Simulation summary

DFT-LDA run on α-Si3N4, +1% equibiaxial strain in (11-20) finished: calculated Eg^dir = 4.690 eV; vs lab value: unstrained Si3N4 (P31c): optical gap 5.6 eV (powder, diffuse reflectance edge)
PBE0@PBE run on β-GaAlO3, [010] axis strained uniaxially by -1.5% finished: calculated Eg^dir = 5.861 eV; vs lab value: GaAlO3 (alloy, R-3c): band gap 6.45 eV (film, XPS energy-loss onset)
HSEsol run on BaZrSi3O9 in P-6c2, hexagonal finished: calculated Eg^dir = 6.427 eV
HSE06@PBE run on Ge2In2O5 in P-3m1, trigonal finished: calculated Eg^dir = 1.340 eV
DFT (PBEsol) run on ordered In0.5Sc0.5N in P3m1, trigonal finished: calculated Eg^dir = 1.377 eV
r2SCAN+D3(BJ) run on MgSnO2 in P4mm finished: calculated Eg^dir = 2.356 eV
DFT (PBEsol) run on LaScSe3 in P3m1, trigonal finished: calculated Eg^dir = 1.501 eV
GW (G0W0 from PBE) run on B1 LiCl finished: calculated Eg^dir = 9.141 eV; vs lab value: band gap 9.4 eV (NaCl structure)
PBE+D3(BJ) run on Be4I5Br3 in P1, at 0.5 GPa finished: calculated Eg^dir = 4.184 eV
SCAN run on CuPt-ordered InP0.5As0.5, +1% equibiaxial strain in (0001) finished: calculated Eg^dir = 0.352 eV
DFT (PBEsol) run on LiSrGaP2 in I-4m2, on the lattice of LiBaGaP2 finished: calculated Eg^dir = 0.848 eV
HSE06@PBE run on Cs2CdZnO3 in Pc, monoclinic, +3% equibiaxial strain in (100) finished: calculated Eg^dir = 2.376 eV